Within DFT (PBEsol), TaMoCo5Cu (P4/mmm) is found to have an energy of formation of -0.1 eV/atom.
Within r2SCAN meta-GGA, PbSiCl6 (Fm-3m) is found to have an energy of formation of -1.1 eV/atom.
Within SevenNet-0 (machine-learned potential), Nb5Mn4Ru (P4/mmm) is found to have an energy of formation of -0.2 eV/atom.
Within optB88-vdW, W2NbAl5 (I4/mmm) is found to have an energy of formation of -0.1 eV/atom.
Rb4HfS4 (I-42m) was studied in DFT-LDA (remark: doubtful: it includes the strain energy of another functional's geometry), where its energy of formation equals -1.3 eV/atom.
NbWSe4 (Pm) was studied in DFT-LDA (remark: doubtful: it includes the strain energy of another functional's geometry), where its energy of formation equals -0.7 eV/atom.
Cd3Hg2Se4Te (R3m) was studied in HSE06 hybrid DFT, where its energy of formation equals -0.5 eV/atom.
Pb3Be2S5 (C2/m) was studied in DFT (PBEsol), where its energy of formation equals -0.5 eV/atom.
Within AM05, L10 MnNi (remark: doubtful: it includes the strain energy of another functional's geometry) is found to have an energy of formation of 0.0 eV/atom.
Within r2SCAN meta-GGA, Ba2ScBiO2Te3 (Cm) is found to have an energy of formation of -2.0 eV/atom.
Within DFT-LDA, Sc4SnSbTe2 (P2/m) (remark: doubtful: it includes the strain energy of another functional's geometry) is found to have an energy of formation of -1.1 eV/atom.
Within mBEEF, VGaO2 (R-3m) (remark: doubtful: it includes the strain energy of another functional's geometry) is found to have an energy of formation of -1.8 eV/atom.
MgBi2O6 (P-421m) was studied in DFT-LDA (remark: doubtful: it includes the strain energy of another functional's geometry), where its energy of formation equals -1.5 eV/atom.
NbMoSi2C4 (P3m1) (ordered, space group P3m1, 30% unlike pairs) was studied in DFT (PBEsol), where its energy of formation equals 0.2 eV/atom.
Within DFT (PBEsol), SnPb9Si2 (P-4m2) is found to have an energy of formation of 0.4 eV/atom.
Within DFT (PBEsol), HgBe2Zn2STe4 (P1) is found to have an energy of formation of -0.4 eV/atom.
WFePt6 (P4/mmm) was studied in HSE06 hybrid DFT, where its energy of formation equals -0.4 eV/atom.
Mg5ZnSe5Te (P3) was studied in r2SCAN meta-GGA, where its energy of formation equals -1.3 eV/atom.
zinc-blende ZnSe (F-43m) (started as R3m) was studied in rSCAN (remark: doubtful: it includes the strain energy of another functional's geometry), where its energy of formation equals -0.9 eV/atom. In experiments on it, the formation enthalpy is -170 kJ/mol (give or take 0.022, at room temperature, by oxide-melt solution calorimetry).
platinum diselenide (PtSe2) (P21/c) was studied in rev-vdW-DF2, where its energy of formation equals -0.2 eV/atom.
Within PET-OMAD-S (machine-learned potential), MgZn3TeSe3 (Cm) is found to have an energy of formation of -0.7 eV/atom.
Zr3Ni (Pm-3n) was studied in HSE06 hybrid DFT (remark: doubtful: it includes the strain energy of another functional's geometry), where its energy of formation equals 0.0 eV/atom.
Within DFT (PBEsol), Ni8As2P (C2/m) is found to have an energy of formation of -0.3 eV/atom.
Al3NiRh (P3m1) was studied in rSCAN, where its energy of formation equals -0.8 eV/atom.
Within r2SCAN+rVV10, B2NP (P3m1) is found to have an energy of formation of 0.0 eV/atom.
Within MACE-MPA-0 (machine-learned potential), Ni7GeSi6 (P4/mmm) is found to have an energy of formation of -0.3 eV/atom.
Within DFT (PBEsol), Mg4Ag3Ge (R-3m) is found to have an energy of formation of -0.2 eV/atom.
Within DFT-LDA, Al3B3N5Sb (Cm) is found to have an energy of formation of -0.7 eV/atom.
Sr2Au2Bi (Immm) was studied in DFT (PBEsol), where its energy of formation equals -0.7 eV/atom.
Within BLYP, MnCu2Sn (I4/mmm) (remark: not the ground state; doubtful: it includes the strain energy of another functional's geometry) is found to have an energy of formation of 0.3 eV/atom.
Within r2SCAN meta-GGA, Sr2LuInTe4 (Imma) (ordered, space group C2/m, 62% unlike pairs) is found to have an energy of formation of -1.5 eV/atom.
palladium monotelluride (PdTe) (F-43m) was studied in HSE06 hybrid DFT, where its energy of formation equals -0.2 eV/atom. When PdTe (P63/mmc) is measured, the formation enthalpy is -39 kJ/mol (298 K).